DFT results

tin zinc selenide (SnZnSe2) [R3m], at 2 GPa by HSE06+D3(BJ) → volume 25 Å^3/atom
TaMoAsP [Imm2] by r2SCAN-L → volume 16 Å^3/atom
Ta-Hf-Mo-Rh compound TaHfMoRh [P4mm] by PBEsol → lowest q = 0 optical phonon frequency ν_opt (minus sign if imaginary) 77.09 cm-1, phonon resistivity ρ_ph perpendicular to c at T = 300 K 15.18 μΩ-cm, phonon-induced electrical resistivity in the c direction at 300 K 28.68 μΩ-cm, e-ph coupling constant 0.218, electronic MFP λ_e (T = 300 K) 14.03 nm
potassium lithium yttrium iodide (K2LiYI6) [R3] by WC (remark: doubtful) → conduction-band effective mass 1.84 m0
indium gallium arsenide (InGa4As5) [I-4m2] by r²SCAN (remark: without LO-TO splitting) → highest Γ-point phonon frequency 274 cm-1
scandium aluminum nitride (ScAl5N6) [P3m1] by LAK (remark: doubtful: it includes the strain energy of another functional's geometry) → formation energy from the elements -1.6 eV/atom
Mg2Sc2N2SO [I4/mmm] by HISS → orientationally averaged effective hole mass (harmonic average) 0.400 m0, G_Hill 118.8 GPa, isotropic Young's modulus in the Voigt–Reuss–Hill (VRH) scheme 286.9 GPa, max. Γ phonon freq. (computed cell) 580.2 cm-1, ν_H 0.207, isotropic aggregate V_P 9.383 km s⁻¹
zinc arsenide (ZnAs2) [I4122] by r²SCAN → volume 21 Å^3/atom; vs lab value: ZnAs2 (P21/c): volume 23.29 Å³/atom (diffraction)
Li2ZrGeN2O2 [Pmm2] by HSE06 → theoretical bandgap energy 2.0 eV
BSb [P42/mnm] by PBEsol (remark: without LO-TO splitting) → highest Γ-point phonon frequency 662 cm-1
Nb-Re compound NbRe4 [I4/mmm] by r²SCAN → volume 15 Å^3/atom
AlSnSe2 [I4/mcm] by AM05 → density of states N(E) averaged over approximately E_F ± 0.4 eV 0.292 states/eV per atom
Ta-Pd compound Ta2Pd [I4/mcm] by PBEsol → basal-plane resistivity scaling figure of merit (ρ_0λ) 14.24 10⁻¹⁶ Ω m², product of resistivity and electron mean free path along the c direction 9.130 10⁻¹⁶ Ω m², ν_H 0.361, isotropic aggregate V_P 4.600 km s⁻¹, polycrystalline shear wave velocity 2.146 km s⁻¹, Debye temperature from elastic constants 279.8 K
Hf2Zr3Rh [R-3m] by SevenNet-l3i5 (machine-learned potential) → elastic stiffness constant C44 16.75 GPa, ν_H 0.418, isotropic aggregate V_P 3.869 km s⁻¹, polycrystalline shear wave velocity 1.450 km s⁻¹, Debye temperature from elastic constants 176.1 K
La2Cu2GeAl [P-6m2] by PBEsol → theoretical bandgap energy 0.0 eV
gallium aluminum nitride (Ga3AlN4) [I-42m], -3% uniaxial strain along [001] by r²SCAN → lowest q = 0 optical phonon frequency ν_opt (minus sign if imaginary) 215.1 cm-1